Task: estimate the GGA-PBEsol result for Ra2MgSeO6 (space group Fm-3m).
Answer: bulk modulus 121 GPa

Task: estimate the r²SCAN result for AgScSrSe₃ (space group Cmcm, orthorhombic).
Answer: volume 24.1 Å³ per atom

Q: What does vdW-DF3-opt1 give for SnCdAgNaO₄ (space group I-4, tetragonal)?
A: The volume is 16.0 Å³ per atom.

Q: What does GGA-PBEsol give for InCuCaBa (space group R3m, rhombohedral)?
A: The elastic constant C13 is 13.24 GPa, the elastic constant C33 is 14.48 GPa, the elastic constant C44 is 8.78 GPa, the Drude plasma energy (mean over directions) is 2.905 eV, the Drude plasma energy (in the basal plane) is 3.088 eV and the Drude plasma energy (along c) is 2.500 eV.

Task: estimate the GAM result for Ag₂PdLiZr₈ (space group I4/mmm, tetragonal).
Answer: density of states within about 0.4 eV of the Fermi level 0.732 states/eV per atom and energy of mixing from Zr4PdAg and Zr4LiAg in the P4/mmm structure 2.152 meV/atom

Task: estimate the r²SCAN result for AlNb₂Sc (space group P4/mmm, tetragonal).
Answer: energy of formation -0.17 eV per atom

Q: What does PET-OMAD-S+D3(BJ) (machine-learned potential) give for Hg₄BeS₅ (space group I-4, tetragonal)?
A: The lowest optical phonon at the zone centre (negative if imaginary) is 30.62 cm⁻¹.

Q: What does HSE06 give for Ni₅V (space group P4/mmm, tetragonal)?
A: The net moment is 0.62 μB per atom.

Task: estimate the GGA-PBEsol result for PdPtHf₂ (space group Amm2, orthorhombic).
Answer: volume 18.2 Å³ per atom

Task: estimate the DD-RSH-CAM result for AuCaF₅ (space group P-1, triclinic) (-1% (001) biaxial strain).
Answer: calculated smallest direct gap 8.996 eV

Task: estimate the WC result for CdLiCsSe₂ (space group I-4m2, tetragonal).
Answer: mean electron mass 0.18 electron masses

Q: What does r²SCAN give for zincblende copper monobromide?
A: The volume is 22.6 Å³ per atom.
When it is measured, the volume is 23.09 Å³/atom (diffraction).